Simulation summary

rSCAN run on trigonal lead mercury beryllium telluride (PbHgBe2Te4) (space group P3m1) finished: DOS within ~0.2 eV of EF = 0.226 states/eV per atom
HSE12 run on rhombohedral ordered In0.5Ga0.5S (space group R3m), -1% uniaxial strain along [0001] finished: calculated E_gap = 2.25 eV
r2SCAN run on monoclinic Ag2HgGeS3Te (space group Cm) finished: calculated E_gap = 0.23 eV
HSE06 run on tetragonal ordered Hf0.5Zr0.5GeO4 (space group I-4m2), -1.5% biaxial strain in the (100) plane finished: calculated E_gap = 6.52 eV
PBEsol run on rhombohedral In7PAs6 (space group R3m), -2% uniaxial strain along [11-20] finished: volume = 27.5 Å³ per atom
Stillinger-Weber (force field) run on triclinic CdHg5S2Se4 (space group P1), +1% biaxial strain in the (001) plane (remark: without LO-TO splitting) finished: highest Γ-point phonon frequency = 340 cm-1
TM run on tetragonal SnTiGe2Te2 (space group P4mm) finished: volume = 21.6 Å³ per atom
rVV10 run on monoclinic ordered Al0.25In0.75S2 (space group Cm) finished: me* = 0.21 m0
r2SCAN run on tetragonal titanium vanadium nitride (TiV2N) (space group P4/nmm) finished: basal-plane resistivity due to electron-phonon scattering at 300 K = 36.08 μΩ-cm, c-axis resistivity due to electron-phonon scattering at 300 K = 51.85 μΩ-cm, electron-phonon coupling parameter = 0.528, mean free path le of conduction electrons at 300 K = 3.038 nm
PBEsol run on orthorhombic InAl2B2N5 (space group Imm2) finished: me* = 0.46 m0
HSE06 run on tetragonal Co-Ru-Au compound CoRuAu2 (space group I-4m2) finished: net magnetization = 1.14 μB per atom
SevenNet-l3i5 (machine-learned potential) run on rhombohedral thallium tantalum fluoride (TlTaF6) (space group R-3m) finished: ΔHf = -3.04 eV atom⁻¹
PBE0-1/3+SOC run on tetragonal ordered Mg0.2Zn0.8O (space group I-4m2) finished: calculated E_gap = 4.34 eV [observed: Mg0.2Zn0.8O (wurtzite, P63mc): band gap 3.58 eV (film, 300 K, UV-Vis transmittance and reflectance)]
LDA run on tetragonal Mg-Au-Ag compound Mg2AuAg (space group P4/mmm) finished: DOS within ~0.2 eV of EF = 0.270 states/eV per atom, Fermi velocity averaged over the Fermi surface = 12.08 10⁵ m/s
HSE06 run on tetragonal Zn4OTeS2 (space group P-42m) (remark: doubtful: it includes the strain energy of another functional's geometry) finished: Zn4OS3–Zn4OTe3 mixing energy (P-43m endmembers as reference) = 48.29 meV atom⁻¹
PET-OMat-S (machine-learned potential) run on cubic V-Co-Al compound VCo2Al (space group Fm-3m) finished: largest normal-mode wavenumber at the simulation cell's Brillouin-zone center = 375.0 cm-1
PBEsol run on tetragonal NaBaSeF (space group P4/nmm) finished: ΔHf = -2.37 eV atom⁻¹
HSE06 run on orthorhombic LaYRu2Ge2Si4 (space group Amm2) finished: DOS within ~0.2 eV of EF = 0.299 states/eV per atom
HSE06 run on LaNiGa (space group P-6m2) finished: DOS within ~0.2 eV of EF = 0.606 states/eV per atom, Fermi velocity averaged over the Fermi surface = 5.529 10⁵ m/s
HSE06 run on tetragonal iron zinc silicide (Fe6ZnSi) (space group P4/mmm) finished: DOS within ~0.2 eV of EF = 0.329 states/eV per atom, spin polarization ratio near the Fermi energy = -29.21 %, maximum spin magnetic moment on a single atom = 3.032 μ_B
r2SCAN run on BaMg2Zn (space group R3m) finished: ΔHf = -0.07 eV atom⁻¹
LDA run on Na2CdSnTe4 (space group I-4) finished: me* = 0.19 m0
PET-OMAD-S (machine-learned potential) run on rhombohedral bismuth scandium oxide (BiScO3) (space group R3c) finished: incompressibility = 104 GPa
r2SCAN run on ZnGeO3 (space group Amm2), +0.8% uniaxial strain along [010] finished: volume = 14.2 Å³ per atom
LDA run on monoclinic K2HOCl (space group P2_1/m) finished: volume = 18.8 Å³ per atom
LDA+SOC run on tetragonal mercury fluoride (HgF) (space group I4/mmm) finished: volume = 17.0 Å³ per atom [observed: volume 18.25 Å³/atom (diffraction)]
HSE06 run on tetragonal strontium silver silicide (SrAgSi3) (space group I4mm), on the lattice of SrAgGe3 finished: DOS within ~0.2 eV of EF = 0.220 states/eV per atom
r2SCAN run on tetragonal B2AsN (space group P-4m2), at 4 GPa finished: volume = 9.4 Å³ per atom
HSE06 run on tetragonal ordered Hf1.5Ti0.5Rh (space group P4mm), -2.25% biaxial strain in the (001) plane finished: volume = 17.4 Å³ per atom
HSE06 run on orthorhombic lanthanum gold oxide (LaAuO3) (space group Ama2) finished: lowest optical-branch frequency at the BZ center (negative for an imaginary mode) = 96.85 cm-1
PET-OMAD-S (machine-learned potential) run on tetragonal tantalum tungsten germanide (TaWGe) (space group P4/nmm) finished: ΔHf = -0.10 eV atom⁻¹
r2SCAN+D4 run on CdAsSe3 (space group R-3) finished: calculated minimum direct energy gap = 1.464 eV